Task: estimate the DFT-PBE result for La2ScCu2 [P4/mbm].
Answer: ΔE_f -0.11 eV atom⁻¹

Q: What does r2SCAN+U give for FeGaAs2O8 [P2/m]?
A: The ΔE_f is -1.60 eV atom⁻¹.

Task: estimate the DFT (r2SCAN) result for Li4Ir3Au9 [I4/mmm].
Answer: ΔE_f -0.17 eV atom⁻¹

Task: estimate the DFT (r2SCAN) result for filled skutterudite NdFe4Sb12.
Answer: ΔE_f -0.11 eV atom⁻¹

Task: estimate the DFT (r2SCAN) result for Au3BO3 [R-3c].
Answer: ΔE_f -0.84 eV atom⁻¹

Task: estimate the r2SCAN+U result for Cs2LiCeI6 [Fm-3m].
Answer: ΔE_f -1.71 eV atom⁻¹

Task: estimate the r2SCAN+rVV10 result for LiBeBN2 [I-4m2].
Answer: ΔE_f -0.98 eV atom⁻¹

Task: estimate the HSEsol result for Cs2Cu2TiSe4 [P42/mcm].
Answer: ΔE_f -1.14 eV atom⁻¹

Task: estimate the DFT-PBE result for CaScGeSi [Pmmn].
Answer: ΔE_f -0.68 eV atom⁻¹

Task: estimate the r2SCAN+rVV10 result for PdTa2S6 [C2/m].
Answer: ΔE_f -0.98 eV atom⁻¹

Q: What does DFT (r2SCAN) give for β-tridymite-type beryllium fluoride?
A: The ΔE_f is -3.48 eV atom⁻¹.
When BeF2 (P3121) is measured, the formation enthalpy is -3.547 eV/atom (298 K, Kubaschewski thermochemical tables).

Q: What does DFT-PBE give for ThRu2B2 [Fddd]?
A: The ΔE_f is -0.57 eV atom⁻¹.